Ba5Ga5Cd (P-6m2) by N12 -> electronic DOS in a window of about ±0.4 eV centered on the Fermi energy 0.636 states/eV per atom
Sr4AuZn3 (Pmm2) by DFT-r2SCAN -> lattice parameter along the a axis 4.574 angstrom, unit cell dimension b 4.579 angstrom, c lattice constant 11.78 angstrom, ρ 5.006 g/cm3, average nearest-neighbor distance 2.973 angstrom
BiIn$_2$Ni$_3$ (P6/mmm), +2.25% biaxial strain in the (0001) plane by DFT-r2SCAN -> strain component in the direction normal to (0001) -1.600 %
CuPt$_2$Si (Fmmm) by PET-OMat-S (machine-learned potential) -> lowest zone-center optical phonon frequency (negative if imaginary) 17.32 cm-1
HgCuAgY$_3$Al$_3$ (P$\bar{6}$) by DFT (LDA) -> electronic DOS in a window of about ±0.2 eV centered on the Fermi energy 0.499 states/eV per atom
C22H18Cl2N2Pd (P-1), at 6 GPa by SevenNet-l3i5+D3(BJ) (machine-learned potential) -> cell volume per atom 7.8 A^3/atom; vs experiment: C22H18Cl2N2Pd (P-1) at ambient pressure: volume 10.53 Å³/atom (200 K, diffraction)
TiZrS$_3$Se (Cm) by rev-vdW-DF2 -> electronic DOS in a window of about ±0.4 eV centered on the Fermi energy 0.220 states/eV per atom
Ir$_3$MoHf$_4$ (I4/mmm) by DFT-PBEsol (remark: without LO-TO splitting) -> highest Γ-point phonon frequency 219 cm-1